Simulation summary

Q: What does PET-OMat-S (machine-learned potential) give for CsCeO2 (P4/mmm) (+2% uniaxial strain along [001])?
A: The E_strain is 1.086 meV per atom and the uniaxial normal stress (compression negative) is 0.627 GPa.

Q: What does vdW-DF-cx give for 3R-NbS2 (R3m)?
A: The electronic density of states near the Fermi level (within about 0.2 eV) is 0.861 states/eV per atom and the Fermi-surface average of vF is 2.511 10⁵ m/s.

Task: estimate the PBE+D3(BJ) result for Al3PAs2 (P3m1) (+0.5% biaxial strain in the (0001) plane).
Answer: calculated E_gap 1.50 eV

Q: What does DFT (PBE) give for SnHgZnTe3 (P3m1)?
A: The formation energy per atom is -0.19 eV per atom.

Task: estimate the DFT (PBEsol) result for the strontium manganese vanadium oxide Sr2MnVO6 (P4/mmm, no. 123) (at 4 GPa).
Answer: electronic density of states near the Fermi level (within about 0.2 eV) 0.205 states/eV per atom and spin polarization near the Fermi level -26.01 %

Task: estimate the rVV10 result for lead ferrotantalate (Pmm2, no. 25) (remark: not the ground state).
Answer: density ρ 9.335 g/cm3, average nearest-neighbor distance 2.086 angstrom, lattice parameter a 3.985 angstrom, b 8.298 angstrom, unit-cell edge length c 4.020 angstrom and mean bond length between the Fe site and its 5 nearest neighbours 2.032 angstrom

Task: estimate the revTPSS result for platinum (ε_biax = -0.8% in the (001) plane).
Answer: electronic density of states near the Fermi level (within about 0.2 eV) 1.738 states/eV per atom and Fermi-surface average of vF 4.366 10⁵ m/s

Q: What does rigid-ion Morse (force field) give for MgZn5O6 (P31m) (-1.5% biaxial strain in the (0001) plane)?
A: The cell volume per atom is 11.6 Å³/atom.

Q: What does DFT-LDA give for intermetallic Ti3MoAl8 (Amm2, no. 38) ([100] axis strained by +1.5%, remaining dimensions unchanged)?
A: The calculated E_gap is 0.00 eV.

Q: What does PET-OMAD-S (machine-learned potential) give for ditantalum pentoxide (I4/mmm, no. 139) (at 3 GPa)?
A: The cell volume per atom is 18.4 Å³/atom.
As measured, Ta2O5 (Pmmm) at ambient pressure has a volume of 12.73 Å³/atom (diffraction).

Task: estimate the DFT (PBEsol) result for InAl3O6 (Cm) (-0.75% biaxial strain in the (100) plane).
Answer: calculated E_gap 3.21 eV

Task: estimate the r2SCAN meta-GGA result for HfTi2VSi8 (Pm).
Answer: electronic density of states near the Fermi level (within about 0.4 eV) 0.371 states/eV per atom